[GGA-PBEsol] ZrPdTe4 (space group P-3m1): polycrystalline longitudinal sound velocity = 3.229 km/s, transverse elastic wave velocity in the polycrystal = 1.858 km/s, θD from the mean sound velocity = 205.9 K
[GGA-PBEsol] ordered Sn0.5Si0.5O2 (space group C2221): bulk modulus B0 = 10 GPa
[LDA] B2 NiMn (space group Pm-3m): electronic density of states near the Fermi level (within about 0.2 eV) = 0.738 states/eV per atom, average vF = 3.446 10⁵ m/s, DOS spin polarization near EF = -65.34 %, maximum spin magnetic moment on a single atom = 3.564 μB
[GGA-PBEsol] Sc2HfP2 (space group Immm): θD from the mean sound velocity = 341.8 K
[PET-MAD-S 1.6 (machine-learned potential)] ordered Ta0.5Nb2.5V2 (space group Amm2): Voigt–Reuss–Hill shear modulus = 20.54 GPa, E_Hill = 58.72 GPa, frequency of the highest optical mode at Γ in the computed cell = 225.7 cm-1, Ta3V2–Nb3V2 mixing energy (I4/mmm endmembers as reference) = 1.499 meV atom⁻¹, Poisson's ratio (Voigt–Reuss–Hill average) = 0.429, polycrystalline longitudinal sound velocity = 4.394 km/s
[GGA-PBEsol] Zr4SbC2As (space group P-6m2): formation energy from the elements = -0.99 eV atom⁻¹
[r²SCAN] rhombohedral perovskite potassium niobate, +0.5% uniaxial deformation along [1-100] (remark: doubtful: the cells may differ in a second way, such as a distortion that only some of them made, so their differences needn't come from the stated change): mean atomic volume = 13.0 A^3/atom [experiment: unstrained KNbO3 (P4mm): volume = 12.98 Å³/atom (diffraction)]
[vdW-DF-C09] NaBaBi (space group F-43m): formation energy from the elements = -0.74 eV atom⁻¹
[r²SCAN] Si6C3SnGe2 (space group Fmm2): frequency of the highest optical mode at Γ in the computed cell = 700.8 cm-1, Si2CSn–Si2CGe mixing energy (Fmm2 endmembers as reference) = -0.422 meV atom⁻¹
[HSE12s] InGa3N4 (space group P-4m2): calculated bandgap energy = 2.19 eV [experiment: InGa3N4 (alloy, P63mc): band gap = 2.55 eV (film, 105 nm, 295 K, optical transmission)]
[GGA-PBEsol] Sc2CS (space group R-3m), same cell size and shape as Sc2NS: ρ(300 K) = 23.5 micro-ohm cm
[GGA-PBEsol] IrIn6 (space group P4/mmm), ε_biax = -1% in the (001) plane (remark: without LO-TO splitting): highest Γ-point phonon frequency = 163 cm-1
[r²SCAN] MgTaIr2 (space group I4/mmm): phonon contribution to the basal-plane electrical resistivity at 300 K = 85.58 micro-ohm cm, c-axis electron-phonon resistivity at 300 K = 5.365 micro-ohm cm, λe-ph = 0.256, conduction-electron mean free path at 300 K = 18.44 nm
[SevenNet-0 (machine-learned potential)] CdAuSn (space group F-43m), same cell size and shape as AgAuSn (remark: without LO-TO splitting): highest Γ-point phonon frequency = 107 cm-1
[r²SCAN] Al6P2AsSb3 (space group P3m1), -3% biaxial strain in the (11-20) plane: mean atomic volume = 24.2 A^3/atom
[GGA-PBEsol] ordered Mo0.5W1.5O3 (space group R3): mean atomic volume = 10.4 A^3/atom